Relaxed structures from a DFT study of interstitial Mn in MoS2 (R3m)

They can include metastable forms and reference structures, such as a clean host or a free molecule. Learned potentials proposed many of the starting structures, and made any amorphous part.

A periodic cell (MnMo32S64, atomic moments summing to 3 μB), relaxed in r2SCAN+rVV10 with forces of up to 0.11 eV/Å left:
97
Lattice="-12.7017 0 0 -6.3508 -11 0 -6.3508 -3.6667 12.3898" pbc="T T T"
Mo -12.713 -10.99 0.006
Mo -9.518 -10.99 0.007
Mo -17.465 -8.253 0.001
Mo -14.288 -8.251 0.002
Mo -11.115 -8.256 0.004
Mo -7.941 -8.25 0.003
Mo -15.865 -5.518 0.007
Mo -12.707 -5.498 0.003
Mo -9.521 -5.498 0.004
Mo -6.364 -5.518 0.009
Mo -14.27 -2.752 0.008
Mo -11.115 -2.754 0.002
Mo -4.764 -2.753 0.035
Mo -7.957 -2.75 0.008
Mo -9.528 0 -0.001
Mo 0 0 0
S -15.878 -9.169 1.555
S -12.704 -9.164 1.564
S -9.525 -9.165 1.562
S -6.35 -9.169 1.554
S -14.283 -6.427 1.568
S -11.115 -6.418 1.554
S -7.945 -6.426 1.568
S -4.762 -6.426 1.567
S -12.694 -3.669 1.565
S -9.534 -3.669 1.564
S -6.357 -3.672 1.558
S -3.171 -3.672 1.558
S -11.115 -0.916 1.554
S -7.947 -0.914 1.567
S -4.765 -0.913 1.558
S -1.581 -0.916 1.567
S -19.049 -10.996 4.629
S -15.876 -10.997 4.631
S -12.703 -11.002 4.622
S -9.523 -11.002 4.621
S -14.307 -8.255 4.602
S -11.113 -8.257 4.613
S -7.92 -8.257 4.604
S -17.463 -8.247 4.63
S -15.884 -5.497 4.621
S -12.708 -5.494 4.615
S -9.518 -5.492 4.615
S -6.343 -5.497 4.62
S -14.292 -2.744 4.622
S -11.115 -2.728 4.604
S -7.933 -2.744 4.62
S -4.763 -2.748 4.631
Mo -12.737 -7.351 6.147
Mo -9.492 -7.349 6.146
Mo -11.114 -4.543 6.146
Mo -17.464 -10.08 6.184
Mo -14.288 -10.072 6.178
Mo -11.113 -10.1 6.173
Mo -7.939 -10.077 6.178
Mo -15.871 -7.333 6.179
Mo -6.356 -7.333 6.178
Mo -14.306 -4.574 6.172
Mo -7.922 -4.573 6.173
Mo -4.764 -4.585 6.182
Mo -12.699 -1.832 6.178
Mo -9.531 -1.836 6.177
Mo -6.354 -1.828 6.181
Mo -3.173 -1.828 6.181
S -19.054 -10.999 7.735
S -15.874 -11 7.733
S -12.701 -11.001 7.735
S -9.525 -11.001 7.736
S -17.464 -8.244 7.735
S -14.291 -8.248 7.746
S -11.112 -8.244 7.709
S -7.938 -8.249 7.741
S -15.879 -5.495 7.735
S -12.692 -5.5 7.711
S -9.534 -5.501 7.711
S -6.349 -5.497 7.736
S -14.292 -2.747 7.734
S -11.116 -2.747 7.74
S -7.936 -2.747 7.734
S -4.764 -2.748 7.735
Mn -11.114 -6.442 9.359
S -22.228 -12.834 10.835
S -19.055 -12.83 10.835
S -15.874 -12.83 10.836
S -12.702 -12.834 10.836
S -20.635 -10.092 10.832
S -17.464 -10.084 10.843
S -14.294 -10.091 10.833
S -11.113 -10.087 10.844
S -12.73 -7.356 10.837
S -9.497 -7.357 10.838
S -19.045 -7.336 10.832
S -15.883 -7.336 10.834
S -17.465 -4.586 10.836
S -14.294 -4.584 10.841
S -11.116 -4.556 10.843
S -7.934 -4.585 10.842

A periodic cell (MnMo32S64, charge +1, atomic moments summing to 3.8 μB), relaxed in r2SCAN+rVV10 with forces of up to 0.14 eV/Å left:
97
Lattice="-12.7017 0 0 -6.3508 -11 0 -6.3508 -3.6667 12.3898" pbc="T T T"
Mo -15.88 -10.999 0.003
Mo -12.715 -10.989 0.014
Mo -9.505 -10.996 0.01
Mo -17.465 -8.254 0.004
Mo -14.29 -8.251 0.006
Mo -11.116 -8.253 0.007
Mo -7.939 -8.251 0.005
Mo -15.872 -5.516 0.014
Mo -12.704 -5.501 0.007
Mo -9.527 -5.501 0.006
Mo -6.357 -5.515 0.008
Mo -11.115 -2.751 0.004
Mo -4.77 -2.755 0.023
Mo -14.275 -2.735 0.009
Mo -7.954 -2.747 0.007
Mo -12.699 0 0
S -15.88 -9.169 1.559
S -12.705 -9.162 1.566
S -9.524 -9.164 1.564
S -6.35 -9.169 1.558
S -14.286 -6.423 1.566
S -11.115 -6.418 1.56
S -7.942 -6.422 1.564
S -4.764 -6.426 1.567
S -12.697 -3.667 1.563
S -9.532 -3.667 1.563
S -6.359 -3.671 1.558
S -3.171 -3.665 1.559
S -11.114 -0.916 1.557
S -7.948 -0.914 1.567
S -4.76 -0.914 1.558
S -1.576 -0.91 1.571
S -19.052 -11.001 4.618
S -15.881 -11.002 4.617
S -12.701 -11.005 4.612
S -9.525 -11.006 4.612
S -17.468 -8.252 4.617
S -14.309 -8.261 4.593
S -11.111 -8.26 4.603
S -7.93 -8.255 4.605
S -15.882 -5.497 4.612
S -12.709 -5.491 4.604
S -9.512 -5.491 4.606
S -6.342 -5.498 4.611
S -14.294 -2.746 4.612
S -11.114 -2.741 4.607
S -7.932 -2.743 4.611
S -4.762 -2.749 4.617
Mo -12.73 -7.349 6.13
Mo -9.509 -7.336 6.146
Mo -11.108 -4.57 6.149
Mo -17.466 -10.084 6.173
Mo -14.29 -10.083 6.165
Mo -11.111 -10.1 6.164
Mo -7.94 -10.084 6.169
Mo -15.876 -7.335 6.165
Mo -6.353 -7.333 6.168
Mo -14.303 -4.573 6.164
Mo -7.917 -4.571 6.162
Mo -4.762 -4.582 6.171
Mo -12.703 -1.835 6.17
Mo -9.526 -1.836 6.169
Mo -6.349 -1.832 6.171
Mo -3.175 -1.833 6.173
S -19.055 -11.001 7.726
S -15.875 -11.001 7.724
S -12.702 -11.003 7.722
S -9.525 -11.003 7.725
S -14.292 -8.252 7.719
S -7.94 -8.251 7.722
S -17.465 -8.248 7.724
S -11.127 -8.249 7.698
S -15.881 -5.499 7.723
S -12.71 -5.513 7.699
S -9.512 -5.494 7.704
S -6.343 -5.498 7.724
S -11.115 -2.751 7.723
S -14.292 -2.747 7.726
S -7.932 -2.745 7.725
S -4.762 -2.75 7.728
Mn -11.103 -6.405 9.345
S -22.228 -12.834 10.838
S -19.057 -12.829 10.841
S -15.873 -12.83 10.841
S -12.701 -12.832 10.837
S -20.638 -10.09 10.841
S -17.467 -10.085 10.842
S -14.295 -10.091 10.839
S -11.112 -10.091 10.845
S -12.744 -7.358 10.843
S -19.047 -7.332 10.84
S -15.886 -7.335 10.838
S -17.463 -4.584 10.836
S -14.294 -4.578 10.843
S -7.93 -4.579 10.834
S -9.493 -7.349 10.853
S -11.111 -4.547 10.853

A periodic cell (MnMo32S64, charge -1, atomic moments summing to 2 μB), relaxed in r2SCAN+rVV10:
97
Lattice="-12.7017 0 0 -6.3508 -11 0 -6.3508 -3.6667 12.3898" pbc="T T T"
Mo -17.465 -8.254 0.025
Mo -14.29 -8.255 0.016
Mo -11.115 -8.254 0.026
Mo -7.939 -8.26 0.034
Mo -15.88 -5.507 0.025
Mo -12.7 -5.507 0.025
Mo -9.527 -5.506 0.014
Mo -6.352 -5.506 0.014
Mo -11.118 -2.754 0.034
Mo -7.939 -2.756 0.014
Mo -4.761 -2.754 0.035
Mo -9.525 -0.006 0.025
Mo -6.354 -0.006 0.025
Mo -19.024 -10.99 0.08
Mo -9.556 -10.989 0.081
Mo -14.29 -2.789 0.08
S -15.873 -9.169 1.574
S -12.707 -9.169 1.575
S -9.535 -9.147 1.605
S -6.344 -9.147 1.604
S -14.29 -6.428 1.575
S -11.111 -6.42 1.574
S -7.939 -6.414 1.573
S -4.768 -6.42 1.574
S -12.684 -3.692 1.605
S -9.52 -3.677 1.573
S -6.359 -3.677 1.573
S -3.194 -3.692 1.605
S -11.088 -0.928 1.604
S -7.94 -0.927 1.574
S -4.791 -0.928 1.605
S -1.588 -0.922 1.617
S -19.053 -11.003 4.608
S -15.876 -10.998 4.601
S -12.703 -10.997 4.601
S -9.526 -11.003 4.608
S -17.461 -8.253 4.601
S -14.289 -8.252 4.61
S -11.117 -8.252 4.602
S -7.939 -8.263 4.6
S -15.874 -5.506 4.601
S -12.703 -5.505 4.603
S -9.521 -5.499 4.62
S -6.356 -5.499 4.619
S -14.289 -2.752 4.608
S -7.939 -2.759 4.62
S -11.123 -2.748 4.601
S -4.754 -2.747 4.6
Mo -9.52 -7.362 6.149
Mo -6.355 -7.363 6.148
Mo -4.741 -4.568 6.148
Mo -9.552 -1.824 6.149
Mo -6.324 -1.824 6.148
Mo -17.461 -10.083 6.156
Mo -14.289 -10.083 6.163
Mo -11.118 -10.082 6.156
Mo -7.938 -10.089 6.161
Mo -15.875 -7.337 6.163
Mo -12.703 -7.337 6.164
Mo -14.289 -4.591 6.157
Mo -11.134 -4.568 6.15
Mo -7.938 -4.586 6.159
Mo -12.703 -1.835 6.162
Mo -3.174 -1.835 6.161
S -19.051 -11.002 7.715
S -15.883 -10.995 7.713
S -12.696 -10.994 7.712
S -9.527 -11.002 7.714
S -17.462 -8.26 7.713
S -14.289 -8.252 7.72
S -11.116 -8.26 7.713
S -7.938 -8.264 7.717
S -15.868 -5.501 7.713
S -12.71 -5.501 7.714
S -14.289 -2.753 7.715
S -11.123 -2.746 7.718
S -4.754 -2.747 7.717
S -9.63 -5.562 7.788
S -6.245 -5.562 7.783
S -7.937 -2.621 7.789
Mn -7.935 -4.574 8.773
S -15.879 -12.855 10.877
S -12.702 -12.855 10.877
S -22.231 -12.84 10.853
S -19.051 -12.84 10.853
S -20.641 -10.086 10.853
S -17.468 -10.091 10.853
S -14.29 -10.1 10.853
S -11.113 -10.09 10.853
S -19.067 -7.332 10.877
S -15.887 -7.334 10.853
S -12.693 -7.334 10.854
S -9.513 -7.332 10.877
S -17.478 -4.581 10.876
S -14.29 -4.586 10.853
S -11.102 -4.58 10.877
S -7.94 -4.59 10.957

A periodic cell (MnMo32S64, charge +2, atomic moments summing to 4.7 μB), relaxed in r2SCAN+rVV10:
97
Lattice="-12.7017 0 0 -6.3508 -11 0 -6.3508 -3.6667 12.3898" pbc="T T T"
Mo -19.049 -10.998 0.008
Mo -15.881 -10.998 0.008
Mo -12.72 -10.992 0.017
Mo -9.509 -10.992 0.017
Mo -17.465 -8.254 0.008
Mo -14.292 -8.251 0.013
Mo -11.115 -8.252 0.014
Mo -7.937 -8.251 0.013
Mo -15.88 -5.52 0.017
Mo -12.704 -5.499 0.014
Mo -9.525 -5.499 0.014
Mo -6.349 -5.519 0.017
Mo -4.763 -2.75 0.018
Mo -14.274 -2.738 0.017
Mo -11.114 -2.747 0.013
Mo -7.955 -2.738 0.017
S -15.881 -9.169 1.565
S -12.706 -9.164 1.57
S -9.523 -9.164 1.57
S -6.348 -9.169 1.565
S -14.29 -6.422 1.57
S -11.115 -6.417 1.566
S -7.939 -6.421 1.57
S -4.764 -6.428 1.574
S -12.698 -3.665 1.57
S -9.531 -3.665 1.57
S -6.353 -3.668 1.562
S -3.174 -3.668 1.561
S -11.115 -0.913 1.565
S -7.949 -0.911 1.574
S -4.764 -0.914 1.561
S -1.579 -0.911 1.574
S -19.052 -11 4.625
S -15.878 -11 4.625
S -12.703 -11.007 4.619
S -9.525 -11.007 4.619
S -17.465 -8.252 4.625
S -14.297 -8.255 4.614
S -11.114 -8.263 4.614
S -7.931 -8.255 4.614
S -15.883 -5.498 4.618
S -12.712 -5.495 4.614
S -9.516 -5.495 4.614
S -6.344 -5.498 4.618
S -4.763 -2.751 4.623
S -14.295 -2.747 4.619
S -11.114 -2.742 4.614
S -7.933 -2.746 4.619
Mo -17.465 -10.084 6.181
Mo -14.288 -10.085 6.176
Mo -11.114 -10.105 6.17
Mo -7.94 -10.085 6.175
Mo -15.877 -7.332 6.175
Mo -12.712 -7.341 6.155
Mo -9.516 -7.341 6.155
Mo -6.35 -7.332 6.175
Mo -14.307 -4.574 6.17
Mo -11.114 -4.572 6.155
Mo -7.92 -4.574 6.17
Mo -4.763 -4.583 6.178
Mo -12.703 -1.835 6.175
Mo -9.524 -1.835 6.175
Mo -6.35 -1.834 6.178
Mo -3.176 -1.834 6.178
S -19.056 -11.002 7.734
S -15.874 -11.002 7.734
S -12.703 -11.009 7.731
S -9.525 -11.009 7.731
S -14.291 -8.252 7.726
S -11.114 -8.271 7.706
S -7.937 -8.252 7.726
S -17.465 -8.248 7.734
S -15.885 -5.498 7.731
S -12.719 -5.491 7.705
S -9.508 -5.491 7.705
S -6.343 -5.498 7.731
S -4.763 -2.751 7.735
S -14.296 -2.745 7.731
S -11.114 -2.749 7.726
S -7.932 -2.745 7.731
Mn -11.113 -6.416 9.334
S -22.229 -12.834 10.842
S -19.059 -12.826 10.849
S -15.872 -12.826 10.849
S -12.701 -12.833 10.842
S -20.638 -10.092 10.849
S -14.293 -10.092 10.849
S -11.115 -10.096 10.847
S -19.044 -7.332 10.849
S -15.887 -7.332 10.849
S -17.465 -4.582 10.842
S -14.301 -4.577 10.846
S -7.928 -4.577 10.846
S -17.465 -10.083 10.85
S -12.75 -7.361 10.863
S -9.478 -7.362 10.863
S -11.114 -4.527 10.863

A periodic cell (MnMo16S32, atomic moments summing to 2.8 μB), relaxed in r2SCAN+rVV10 with forces of up to 0.34 eV/Å left:
49
Lattice="6.3508 -3.6667 -6.1949 0 7.3333 -6.1949 6.3508 3.6667 6.1949" pbc="T T T"
S 6.387 3.638 -7.825
Mo 6.388 1.774 -6.289
Mo 4.767 4.574 -6.295
Mo 7.971 4.566 -6.294
Mo 3.239 1.824 -6.215
S 6.385 -1.866 -4.726
S 4.815 0.872 -4.696
S 7.967 0.874 -4.72
S 6.234 3.575 -4.665
S 9.688 3.583 -4.671
S 3.199 3.671 -4.7
S 1.618 6.398 -4.728
S 4.779 6.393 -4.727
S 7.969 6.436 -4.699
S 11.161 6.394 -4.727
Mn 7.955 4.453 -3.683
S 4.786 -0.934 -1.656
S 7.968 -0.938 -1.638
S 3.212 1.814 -1.638
S 6.39 1.814 -1.62
S 9.545 1.813 -1.622
S 1.618 4.547 -1.647
S 4.806 4.562 -1.618
S 11.129 4.562 -1.623
S 3.201 7.304 -1.631
S 6.385 7.29 -1.627
S 9.551 7.29 -1.628
S 7.969 4.576 -1.494
Mo 3.204 -0.025 -0.091
Mo 6.356 -0.031 -0.094
Mo 9.584 -0.033 -0.096
Mo 1.619 2.719 -0.084
Mo 4.8 2.724 -0.072
Mo 11.139 2.723 -0.075
Mo 3.199 5.442 -0.091
Mo 4.821 8.24 -0.1
Mo 7.969 8.22 -0.078
Mo 7.969 2.694 -0.032
Mo 6.35 5.491 -0.018
S 3.201 1.801 1.471
S 6.364 1.787 1.492
S 9.575 1.786 1.489
S 4.772 4.541 1.502
S 7.97 4.557 1.516
S 6.387 7.338 1.496
S 4.8 2.732 4.538
S 7.969 2.717 4.552
S 6.375 5.48 4.555
Mo 6.385 3.641 6.102

A periodic cell (MnMo16S32, charge +2, net moment 5 μB), relaxed in HSE06 with forces of up to 0.16 eV/Å left:
49
Lattice="6.3508 -3.6667 -6.1949 0 7.3333 -6.1949 6.3508 3.6667 6.1949" pbc="T T T"
Mn 7.94 4.583 -9.242
S 6.299 3.636 -7.708
Mo 3.178 1.832 -6.191
Mo 6.352 1.809 -6.193
Mo 4.744 4.593 -6.192
Mo 7.94 4.582 -6.189
S 6.338 -1.825 -4.698
S 4.759 0.916 -4.654
S 7.94 0.904 -4.66
S 3.176 3.659 -4.653
S 6.348 3.664 -4.665
S 9.533 3.664 -4.665
S 1.59 6.397 -4.698
S 4.755 6.422 -4.66
S 7.94 6.422 -4.666
S 11.126 6.422 -4.66
S 3.191 1.841 -1.554
S 12.689 1.841 -1.553
S 7.94 10.065 -1.552
S 4.761 -0.916 -1.549
S 7.94 -0.855 -1.514
S 6.355 1.846 -1.541
S 9.526 1.846 -1.541
S 1.589 4.579 -1.549
S 4.777 4.579 -1.54
S 7.94 4.584 -1.533
S 11.103 4.579 -1.54
S 3.23 7.303 -1.512
S 6.362 7.325 -1.54
S 9.518 7.325 -1.54
Mo 3.184 -0.006 -0.032
Mo 6.333 0.011 0.001
Mo 9.549 0.011 0.001
Mo 7.941 2.747 0.004
Mo 1.59 2.757 -0.032
Mo 4.786 2.76 -0.007
Mo 11.095 2.76 -0.007
Mo 3.178 5.475 0.002
Mo 6.352 5.499 0.004
Mo 7.941 8.224 -0.005
Mo 4.786 8.259 0.003
S 3.193 1.842 1.497
S 6.357 1.837 1.54
S 9.524 1.837 1.54
S 4.771 4.583 1.54
S 7.94 4.582 1.542
S 6.354 7.326 1.542
S 4.769 2.751 4.646
Mo 6.346 3.661 6.163

A periodic cell (MnMo16S32, charge +1, net moment 4 μB), relaxed in HSE06 with forces of up to 0.12 eV/Å left:
49
Lattice="6.3508 -3.6667 -6.1949 0 7.3333 -6.1949 6.3508 3.6667 6.1949" pbc="T T T"
Mn 7.942 4.581 -9.211
S 6.285 3.635 -7.705
Mo 3.175 1.835 -6.19
Mo 6.36 1.799 -6.191
Mo 4.719 4.606 -6.194
Mo 7.952 4.564 -6.205
S 6.34 -1.827 -4.699
S 4.76 0.917 -4.655
S 7.942 0.9 -4.658
S 3.171 3.658 -4.65
S 6.342 3.668 -4.678
S 9.543 3.661 -4.673
S 1.589 6.406 -4.697
S 4.748 6.425 -4.662
S 7.936 6.416 -4.681
S 11.13 6.422 -4.661
S 4.753 -0.911 -1.55
S 1.59 4.577 -1.55
S 7.935 -0.847 -1.515
S 3.193 1.845 -1.549
S 6.353 1.849 -1.542
S 9.527 1.844 -1.539
S 12.686 1.843 -1.549
S 4.779 4.579 -1.537
S 7.941 4.58 -1.529
S 11.105 4.58 -1.535
S 3.248 7.294 -1.513
S 6.366 7.321 -1.542
S 9.513 7.32 -1.544
S 7.938 10.065 -1.549
Mo 3.187 -0.002 -0.032
Mo 6.308 0.024 0.001
Mo 9.566 0.013 0.002
Mo 7.939 2.745 0.003
Mo 1.589 2.76 -0.032
Mo 4.793 2.765 -0.006
Mo 11.093 2.762 -0.005
Mo 3.177 5.464 0.004
Mo 6.356 5.5 0.005
Mo 7.942 8.214 -0.007
Mo 4.803 8.268 0.002
S 3.19 1.842 1.495
S 6.355 1.839 1.541
S 9.525 1.835 1.539
S 4.774 4.583 1.541
S 7.942 4.579 1.54
S 6.359 7.325 1.543
S 4.771 2.752 4.644
Mo 6.34 3.663 6.163

A periodic cell (MnMo16S32, net moment 3 μB), relaxed in HSE06 with forces of up to 0.25 eV/Å left:
49
Lattice="6.3508 -3.6667 -6.1949 0 7.3333 -6.1949 6.3508 3.6667 6.1949" pbc="T T T"
Mn 7.94 4.56 -9.206
S 4.755 0.915 -7.728
S 6.285 3.631 -7.713
S 1.59 6.412 -7.73
Mo 6.366 1.802 -6.189
Mo 4.726 4.607 -6.195
Mo 7.938 4.559 -6.201
S 6.34 -1.826 -4.693
S 4.756 0.917 -4.658
S 3.17 3.66 -4.654
S 6.338 3.665 -4.675
S 9.541 3.667 -4.677
S 1.59 6.424 -4.709
S 7.941 6.416 -4.691
S 7.941 0.905 -4.65
S 4.755 6.416 -4.644
S 11.127 6.417 -4.645
S 4.768 -0.924 -1.57
S 7.941 -0.854 -1.514
S 3.19 1.849 -1.545
S 6.359 1.842 -1.54
S 9.521 1.842 -1.54
S 12.69 1.848 -1.546
S 1.589 4.582 -1.549
S 4.774 4.583 -1.533
S 7.94 4.58 -1.535
S 3.244 7.3 -1.517
S 6.365 7.321 -1.543
S 9.515 7.322 -1.541
Mo 3.232 -0.003 -0.035
Mo 6.296 0.01 0.001
Mo 9.586 0.011 0
Mo 12.651 -0.004 -0.035
Mo 1.589 2.771 -0.026
Mo 4.797 2.759 -0.005
Mo 7.94 2.755 0
Mo 11.086 2.759 -0.005
Mo 3.163 5.47 0.005
Mo 6.364 5.499 0.004
Mo 9.516 5.5 0.004
Mo 7.94 8.216 -0.008
Mo 4.806 8.274 0
S 3.191 1.841 1.5
S 6.362 1.837 1.54
S 9.519 1.837 1.539
S 4.773 4.585 1.537
S 7.94 4.578 1.542
S 6.36 7.326 1.542
S 4.763 2.742 4.626

A periodic cell (MnMo16S32, charge -1, net moment 2 μB), relaxed in HSE06 with forces of up to 0.21 eV/Å left:
49
Lattice="6.3508 -3.6667 -6.1949 0 7.3333 -6.1949 6.3508 3.6667 6.1949" pbc="T T T"
Mo 6.386 3.682 -12.331
S 7.922 0.921 -7.763
S 6.363 3.677 -7.749
S 9.539 3.683 -7.724
S 7.969 6.414 -7.736
S 11.112 6.402 -7.568
Mo 7.896 -0.891 -6.219
Mo 6.343 1.836 -6.223
Mo 9.475 1.854 -6.222
Mo 4.764 4.579 -6.219
Mo 7.946 4.592 -6.197
Mo 3.168 7.285 -6.23
Mo 6.358 7.282 -6.232
Mo 11.116 4.534 -6.131
Mo 9.488 7.35 -6.135
S 4.762 0.928 -4.683
S 7.913 0.927 -4.683
S 3.181 3.664 -4.682
S 6.344 3.663 -4.68
S 4.763 6.404 -4.689
S 6.346 -1.802 -4.642
S 9.491 3.647 -4.642
S 1.617 6.402 -4.641
S 7.907 6.403 -4.64
S 11.113 6.41 -4.617
S 4.761 -0.929 -1.568
S 3.15 1.822 -1.553
S 6.371 1.822 -1.551
S 7.954 4.59 -1.572
S 11.114 4.572 -1.557
S 9.513 7.345 -1.554
S 9.536 1.809 -1.532
S 12.692 1.81 -1.532
S 4.761 4.585 -1.535
S 6.336 7.351 -1.533
S 7.905 10.083 -1.542
Mo 4.756 2.72 -0.061
Mo 11.114 2.742 -0.004
Mo 7.984 2.779 -0.027
Mo 6.403 5.521 -0.029
Mo 9.533 5.503 -0.03
Mo 7.927 8.261 -0.004
S 6.46 1.776 1.541
S 7.962 4.594 1.51
S 3.052 1.765 1.556
S 9.529 1.866 1.552
S 4.766 4.737 1.553
S 6.386 7.313 1.553
Mn 4.759 2.778 2.605

A periodic cell (MnMo16S32, charge -2, net moment 1 μB), relaxed in HSE06 with forces of up to 0.19 eV/Å left:
49
Lattice="6.3508 -3.6667 -6.1949 0 7.3333 -6.1949 6.3508 3.6667 6.1949" pbc="T T T"
S 7.907 0.929 -7.777
S 3.179 3.684 -7.762
S 6.347 3.684 -7.762
S 9.518 3.665 -7.747
S 7.979 6.421 -7.712
S 11.112 6.372 -7.503
Mo 4.763 -0.897 -6.2
Mo 7.869 -0.875 -6.225
Mo 9.451 1.848 -6.231
Mo 3.192 1.851 -6.231
Mo 6.338 1.85 -6.23
Mo 4.763 4.597 -6.225
Mo 7.934 4.553 -6.203
Mo 3.162 7.31 -6.218
Mo 6.359 7.313 -6.22
Mo 6.381 -3.567 -6.121
S 7.901 0.936 -4.685
S 4.764 0.952 -4.683
S 3.199 3.67 -4.681
S 6.329 3.671 -4.682
S 1.601 6.382 -4.659
S 4.762 6.422 -4.684
S 7.92 6.386 -4.66
S 6.333 -1.753 -4.614
S 9.465 3.621 -4.631
S 11.111 6.375 -4.639
S 4.761 -0.903 -1.563
S 3.132 1.834 -1.554
S 6.387 1.84 -1.552
S 9.555 1.839 -1.556
S 12.672 1.837 -1.553
S 7.973 4.596 -1.584
S 11.115 4.586 -1.565
S 6.361 7.33 -1.557
S 4.763 4.551 -1.528
S 7.89 10.086 -1.515
Mo 4.755 2.661 -0.038
Mo 8.01 2.795 -0.033
Mo 6.431 5.515 -0.038
Mo 7.942 8.214 -0.008
Mo 9.491 0.102 0.071
Mo 4.77 8.073 0.063
S 6.495 1.784 1.541
S 4.765 4.649 1.465
S 7.979 4.602 1.508
S 3.014 1.771 1.554
S 9.541 1.914 1.58
S 6.415 7.284 1.568
Mn 4.75 2.7 2.684

A periodic cell (MnMo16S32, charge +3, net moment 2 μB), relaxed in HSE06 with forces of up to 0.22 eV/Å left:
49
Lattice="6.3508 -3.6667 -6.1949 0 7.3333 -6.1949 6.3508 3.6667 6.1949" pbc="T T T"
Mn 7.916 4.591 -9.226
S 6.336 3.656 -7.728
Mo 3.183 1.828 -6.189
Mo 6.361 1.81 -6.203
Mo 4.752 4.592 -6.207
Mo 7.943 4.59 -6.188
S 6.376 -1.838 -4.674
S 4.769 0.923 -4.66
S 7.942 0.912 -4.673
S 3.187 3.665 -4.662
S 6.352 3.67 -4.679
S 9.532 3.669 -4.678
S 1.596 6.409 -4.684
S 4.76 6.419 -4.672
S 7.941 6.432 -4.672
S 11.122 6.421 -4.668
S 4.758 -0.912 -1.553
S 1.59 4.571 -1.553
S 7.941 -0.866 -1.523
S 3.19 1.835 -1.542
S 12.691 1.835 -1.539
S 6.346 1.854 -1.532
S 9.533 1.852 -1.533
S 4.774 4.569 -1.529
S 7.94 4.584 -1.525
S 11.107 4.569 -1.531
S 3.199 7.322 -1.536
S 6.363 7.325 -1.535
S 9.515 7.325 -1.536
S 7.939 10.06 -1.546
Mo 3.18 -0.013 -0.03
Mo 6.332 0.009 -0.008
Mo 9.55 0.01 -0.007
Mo 4.774 2.75 0.01
Mo 7.94 2.747 0.006
Mo 1.591 2.75 -0.032
Mo 11.103 2.75 0.009
Mo 3.17 5.479 -0.011
Mo 6.349 5.495 0.007
Mo 7.941 8.225 0.003
Mo 4.78 8.259 -0.009
S 3.154 1.815 1.524
S 6.356 1.834 1.538
S 9.524 1.834 1.538
S 4.76 4.59 1.534
S 7.941 4.585 1.539
S 6.345 7.332 1.534
S 4.777 2.756 4.645
Mo 6.353 3.656 6.17

A periodic cell (MnMo16S32, charge -3), relaxed in HSE06 with forces of up to 0.13 eV/Å left:
49
Lattice="6.3508 -3.6667 -6.1949 0 7.3333 -6.1949 6.3508 3.6667 6.1949" pbc="T T T"
Mo 6.366 3.672 -12.365
S 7.926 0.921 -7.751
S 6.357 3.674 -7.743
Mo 7.929 -0.887 -6.216
Mo 6.348 1.836 -6.211
Mo 9.492 1.827 -6.216
Mo 4.763 4.588 -6.21
Mo 7.953 4.59 -6.209
Mo 11.114 4.559 -6.17
Mo 3.187 7.308 -6.225
Mo 6.338 7.308 -6.226
Mo 9.51 7.338 -6.17
S 6.355 -1.811 -4.661
S 4.762 0.92 -4.676
S 7.928 0.92 -4.659
S 9.51 3.642 -4.661
S 3.171 3.671 -4.682
S 6.354 3.672 -4.682
S 1.608 6.414 -4.663
S 4.763 6.42 -4.669
S 7.916 6.416 -4.664
S 11.113 6.41 -4.656
S 4.76 -0.922 -1.562
S 7.949 4.588 -1.557
S 4.763 10.075 -1.556
S 7.962 -0.91 -1.544
S 0.003 1.815 -1.534
S 3.178 1.837 -1.534
S 6.343 1.838 -1.535
S 9.522 1.816 -1.534
S 4.761 4.575 -1.529
S 11.113 4.579 -1.548
S 3.193 7.337 -1.537
S 6.33 7.337 -1.537
S 9.517 7.342 -1.549
Mo 4.76 2.743 -0.01
Mo 11.114 2.744 -0.011
Mo 7.947 2.78 -0.024
Mo 6.385 5.492 -0.022
Mo 9.529 5.502 -0.017
Mo 7.923 8.256 -0.014
S 9.519 1.856 1.532
S 7.948 4.587 1.536
S 6.365 7.308 1.533
S 3.142 1.818 1.641
S 6.381 1.819 1.639
S 4.762 4.612 1.647
Mn 4.763 2.736 2.548
S 7.912 2.757 4.651

A periodic cell (MnMo16S32, charge -3), relaxed in HSE06 with forces of up to 0.23 eV/Å left:
49
Lattice="6.3508 -3.6667 -6.1949 0 7.3333 -6.1949 6.3508 3.6667 6.1949" pbc="T T T"
S 7.895 0.904 -7.788
S 4.762 6.395 -7.754
S 7.926 6.397 -7.753
S 6.354 3.665 -7.741
S 9.542 3.706 -7.727
S 11.113 6.447 -7.542
Mo 7.897 -0.889 -6.227
Mo 6.337 1.816 -6.223
Mo 9.396 1.857 -6.235
Mo 4.763 4.576 -6.21
Mo 7.94 4.585 -6.197
Mo 3.178 7.265 -6.218
Mo 6.347 7.266 -6.218
Mo 11.115 4.567 -6.135
Mo 0.116 7.347 -6.143
Mo 9.409 7.347 -6.143
S 6.337 -1.791 -4.66
S 4.763 0.923 -4.678
S 7.898 0.912 -4.663
S 3.185 3.648 -4.681
S 6.341 3.647 -4.682
S 4.762 6.387 -4.671
S 9.496 3.658 -4.648
S 1.638 6.379 -4.621
S 7.886 6.379 -4.621
S 11.113 6.454 -4.646
S 7.979 4.572 -1.591
S 11.113 4.577 -1.57
S 7.946 10.064 -1.558
S 3.164 1.814 -1.541
S 6.358 1.815 -1.54
S 9.531 1.821 -1.536
S 12.691 1.82 -1.536
S 4.763 4.632 -1.524
S 9.521 7.332 -1.546
S 6.333 7.374 -1.533
Mo 4.76 2.751 -0.065
Mo 7.979 2.778 -0.031
Mo 11.112 2.765 -0.016
Mo 6.479 5.527 -0.039
Mo 9.54 5.483 -0.029
Mo 7.937 8.253 -0.002
S 9.538 1.874 1.536
S 7.979 4.58 1.532
S 4.761 4.751 1.537
S 6.38 7.326 1.548
S 3.039 1.76 1.569
S 6.484 1.76 1.569
Mn 4.76 2.784 2.596
